DFT results

AgIn2SbTe2 (Cm, #8) | HSE06 hybrid DFT | calculated least direct gap: 0.60 eV | calculated band gap with spin-orbit coupling: 0.41 eV
PbTi2O6 (Pbcn, #60) | r2SCAN meta-GGA | calculated least direct gap: 2.37 eV
AlTi2O5 (Cmcm, #63) | HSE06 hybrid DFT | calculated least direct gap: 0.52 eV
ZnIn2SnP4 (I-42m) | HSE06 hybrid DFT | calculated least direct gap: 1.46 eV | calculated band gap with spin-orbit coupling: 1.43 eV
AgCuZnSnSe4 (I-4, #82) | HSE06 hybrid DFT | calculated least direct gap: 0.79 eV | calculated band gap with spin-orbit coupling: 0.71 eV [lab value: AgCuZnSnSe4 (alloy, I-4): band gap = 1.12 eV (film)]
SiTe3 (Pnma, #62) | HSE06 hybrid DFT | calculated least direct gap: 0.76 eV | calculated band gap with spin-orbit coupling: 0.38 eV
double perovskite Ca2AlTaO6 | HSE06 hybrid DFT | calculated least direct gap: 5.96 eV | calculated band gap with spin-orbit coupling: 5.80 eV
CuAu-ordered InGaSb2 (P-4m2) | HSE06 hybrid DFT | calculated least direct gap: 0.40 eV | calculated band gap with spin-orbit coupling: 0.14 eV [lab value: Ga0.5In0.5Sb (alloy, F-43m): band gap = 0.34 eV]